Simulation summary

1. monoclinic USbAsO6 (#8), 2D sheet, 2 layers: r2SCAN+D3(BJ) (remark: doubtful) VBM depth below vacuum 5.72 eV
2. cubic RhNiCuGa (110) surface (#216), 10.2 Å film: r²SCAN average DOS within approximately ±0.2 eV of the Fermi level 0.614 states/eV per atom
3. cinnabar CdTe (#152), Sc substituting for Cd (Sc_Cd), 1 in 12: DFT-LDA (remark: doubtful: it includes the strain energy of another functional's geometry) ΔE_sub -0.87 eV
4. monoclinic Mg4In4Ga (#8): MS-PBEl (remark: doubtful: it includes the strain energy of another functional's geometry) formation energy from the elements -0.10 eV/atom
5. rhombohedral SnGe5Si8 (#160), neutral Ge vacancy (V_Ge) (site 3 of 5), 42-atom cell, from the pure elements: PET-OMat-S (machine-learned potential) (remark: doubtful: a label or description may not fit the structure that was computed) energy of formation 0.61 eV
6. tetragonal Si4CSn2Ge (#115): r²SCAN a-axis length 3.842 Å, lattice parameter c 11.24 Å, calculated density 4.347 g/cm³, mean nearest-neighbor separation 2.322 Å, average nearest-neighbor distance around Ge (CN = 4) 2.377 Å, average nearest-neighbor distance around Sn (CN = 4) 2.529 Å
7. wurtzite GaAs (#186), Ni substituting for Ga (Ni_Ga), 1 in 18: DD-PBE0 (remark: doubtful) M_tot per cell 3 μ_B, largest local magnetic moment (spin contribution) 1.015 μ_B
8. orthorhombic ordered Zr0.4Ti0.6N (#71): r2SCAN+SOC (remark: doubtful: it includes the strain energy of another functional's geometry) formation energy from the elements -1.88 eV/atom
9. tetragonal Ba2ScO4 (001) surface (#139), 19.8 Å film: HSE calculated band gap 0.00 eV
10. Sr2CeIrO6 (P21/c), (010) surface, 11.7 Å film: HSE VBM depth below vacuum 4.81 eV
11. cubic Zr2MoCu (#225): r2SCAN+rVV10 average DOS within approximately ±0.4 eV of the Fermi level 0.686 states/eV per atom
12. cubic Bi2Pd (#205), neutral Bi vacancy (V_Bi), 24-atom cell, Bi-rich: MACE-MPA-0 (machine-learned potential) energy of formation 1.48 eV
13. trigonal AgInP2Se6 (#163): rVV10 volume 25.2 Å³ per atom [lab value: volume 24.26 Å³/atom (diffraction)]
14. trigonal Sr2MgS3 (10-10) surface (#164), 14.0 Å film: GGA-PBEsol CBM depth below vacuum 2.79 eV
15. monoclinic ordered Hf0.75Zr0.25N (#15): OFR2 average DOS within approximately ±0.4 eV of the Fermi level 0.303 states/eV per atom
16. W2MnB2 (P4/mbm), Re substituting for Mn, 1 in 6: GGA-PBEsol (remark: not the ground state) average DOS within approximately ±0.4 eV of the Fermi level 0.504 states/eV per atom, spin polarization around the Fermi energy 8.69 %, M_tot per cell 9.409 μ_B, largest local magnetic moment (spin contribution) 1.741 μ_B
17. cubic Mg2Ge, Au substituting for Mg (Au_Mg), 1 in 16: AM05 (remark: doubtful: the moment doesn't fit the electron count, so bands are partly filled on this k-mesh) M_tot per cell 0.564 μ_B, largest local magnetic moment (spin contribution) 0.037 μ_B
18. double perovskite Ca2CoTeO6: AM05+U largest local magnetic moment (spin contribution) 2.776 μ_B [lab value: ordered moment 2.37 μB (for Co, at 2.2 K, by neutron diffraction, on a powder)]
19. orthorhombic Ca3SiO (#74), In substituting for Ca (In_Ca) (11-fold site), 1 in 18: HSE (remark: doubtful: a hybrid seldom loses a moment, so this one has probably kept a false state from its start) calculated largest gap near EF 0.301 eV, calculated energy separation between the highest filled and lowest empty states 0.000 eV, M_tot per cell 0.000 μ_B, largest local magnetic moment (spin contribution) 0.000 μ_B [lab value: undoped Ca3SiO (Imma): band gap 0.87 eV (powder, diffuse reflectance)]
20. BeZn3Se4 (R3m), Sb substituting for Se (site 4 of 4), 1 in 16: r²SCAN a-axis length 3.926 Å, lattice parameter c 39.01 Å, avg. dopant–NN distance (4 neighbors) 2.503 Å, volumetric strain based on volume per atom 1.530 %
21. monoclinic In5GaSe3S3 (#8), 2D sheet, 2 layers: r2SCAN+D3(BJ) (remark: doubtful) harmonic mean of the directional hole effective masses 3.195 m₀
22. trigonal CrWCN (#156): GGA-PBEsol formation energy from the elements -0.38 eV/atom
23. tetragonal La5GaSe4 (#87), S substituting for Se (S_Se), 1 in 12: HSE average DOS within approximately ±0.4 eV of the Fermi level 0.341 states/eV per atom
24. orthorhombic ordered W0.5Mo0.5 (010) surface (#38), 8.9 Å film: r2SCAN+SOC (remark: doubtful) average DOS within approximately ±0.2 eV of the Fermi level 0.803 states/eV per atom